Calculated properties

- 4H diamond (carbon): HSE06@PBE calculated smallest valence-to-conduction band gap at the same k-point 6.628 eV [experimental value: C (diamond, Fd-3m): smallest direct gap 7.3 eV]
- LiH in Fm-3m, -2.4% biaxial strain in the (111) plane: DFT-PBEsol calculated smallest valence-to-conduction band gap at the same k-point 2.689 eV
- B3 zinc monoxide, +1.6% uniaxial strain along [111]: PBE+D3(BJ) calculated smallest valence-to-conduction band gap at the same k-point 0.620 eV [experimental value: unstrained ZnO (zinc blende, F-43m): band gap 3.27 eV]
- cubic spinel cadmium indium oxide: DFT (r2SCAN) calculated smallest valence-to-conduction band gap at the same k-point 1.602 eV
- B1 lithium chloride, +3% biaxial strain in the (111) plane, other dimensions held: DFT-PBEsol calculated smallest valence-to-conduction band gap at the same k-point 5.915 eV [experimental value: unstrained LiCl (Fm-3m): optical gap 8.6 eV (lowest absorption peak)]
- titanium nitride fluoride (TiNF) in F-43m: PBE+U calculated smallest valence-to-conduction band gap at the same k-point 2.586 eV
- ordered In0.5Al0.5N in P3m1: DFT-PBEsol calculated smallest valence-to-conduction band gap at the same k-point 0.701 eV [experimental value: In0.5Al0.5N (alloy, wurtzite, P63mc): optical gap 2.56 eV (film, sputtered on sapphire, degenerate n-type 10^20-10^21 cm-3, Burstein-Moss shifted)]
- HfZr2TiO8 in P2/m, +1% biaxial strain in the (001) plane: PBE0 calculated smallest valence-to-conduction band gap at the same k-point 4.777 eV
- MoSeTe in R3m, +3% shear strain between [1-100] and [0001]: PBE0@PBE calculated smallest valence-to-conduction band gap at the same k-point 2.577 eV
- ordered W0.25Mo0.75O3 in Pm, +2.4% biaxial strain in the (001) plane: r2SCAN+rVV10 calculated smallest valence-to-conduction band gap at the same k-point 2.878 eV
- BePb2S2Se in P3m1: HSE06@PBE calculated smallest valence-to-conduction band gap at the same k-point 1.955 eV
- GaAlS3 in R-3: HSE06@PBE calculated smallest valence-to-conduction band gap at the same k-point 2.840 eV
- GeSSe, sheet, on the lattice of SnSSe: DFT (LDA) calculated smallest valence-to-conduction band gap at the same k-point 0.678 eV
- tetragonal silver monoiodide: r2SCAN0 calculated smallest valence-to-conduction band gap at the same k-point 3.197 eV [experimental value: AgI (wurtzite, P63mc): band gap 2.8 eV (300 K)]
- yttrium monoaluminate (YAlO3) in R-3c: HSE06@PBE calculated smallest valence-to-conduction band gap at the same k-point 7.078 eV
- In2PI in P-6m2: HSE06@PBE calculated smallest valence-to-conduction band gap at the same k-point 1.093 eV
- β-GaAlO3: HSE06@PBE calculated smallest valence-to-conduction band gap at the same k-point 4.854 eV [experimental value: GaAlO3 (alloy, R-3c): band gap 6.45 eV (film, XPS energy-loss onset)]
- BaSrZrSnO6 in F-43m, +1.6% biaxial strain in the (001) plane: HSE06@PBE calculated smallest valence-to-conduction band gap at the same k-point 5.891 eV
- ZrPtSe4 in P2/m: PBE0 calculated smallest valence-to-conduction band gap at the same k-point 1.498 eV
- ordered In0.5Ga0.5N in P-4m2: HSE06@PBE calculated smallest valence-to-conduction band gap at the same k-point 1.146 eV [experimental value: In0.5Ga0.5N (alloy, wurtzite, P63mc): band gap 1.75 eV (film, 295 K, optical absorption)]
- ZrSnSe4 in P-3m1: DFT (LDA) calculated smallest valence-to-conduction band gap at the same k-point 0.860 eV
- TiWO5 in Pmn21: DFT-PBEsol calculated smallest valence-to-conduction band gap at the same k-point 1.595 eV
- Si2GeO6 in C2: hybrid DFT (HSE06) calculated smallest valence-to-conduction band gap at the same k-point 6.657 eV
- PbSiAs2 in R3m: hybrid DFT (HSE06) calculated smallest valence-to-conduction band gap at the same k-point 0.763 eV
- ordered Mg0.25Zn0.75O in P-43m, +3% uniaxial strain along [001]: hybrid DFT (HSE06) calculated smallest valence-to-conduction band gap at the same k-point 2.875 eV [experimental value: Mg0.25Zn0.75O (alloy, wurtzite, P63mc): band gap 3.8 eV (film, 300 K, optical absorption)]
- TiPtSi in F-43m: GW (G0W0 from PBE) calculated smallest valence-to-conduction band gap at the same k-point 2.314 eV
- MoSTe, sheet: DFT-PBE calculated smallest valence-to-conduction band gap at the same k-point 1.404 eV
- Ge2SiN4 in Pm, +2% uniaxial strain along [010], other dimensions held: DFT-PBE calculated smallest valence-to-conduction band gap at the same k-point 3.054 eV
- Sr2HfPbO6 in I4/m, on the lattice of Sr2HfRuO6: DFT-PBEsol calculated smallest valence-to-conduction band gap at the same k-point 3.245 eV
- ordered W0.5Mo0.5Te2 in P-3m1, +2% biaxial strain in the (0001) plane: rev-vdW-DF2 calculated smallest valence-to-conduction band gap at the same k-point 0.765 eV
- demicheleite-(Cl) (bismuth thiochloride), +4.5% uniaxial strain along [001], other dimensions held: HSE06@PBE calculated smallest valence-to-conduction band gap at the same k-point 2.661 eV [experimental value: unstrained BiSCl (Pnma): band gap 1.9 eV (powder)]
- SrC2N2S2 in C2/c, -0.8% uniaxial strain along [010]: HSEsol calculated smallest valence-to-conduction band gap at the same k-point 4.920 eV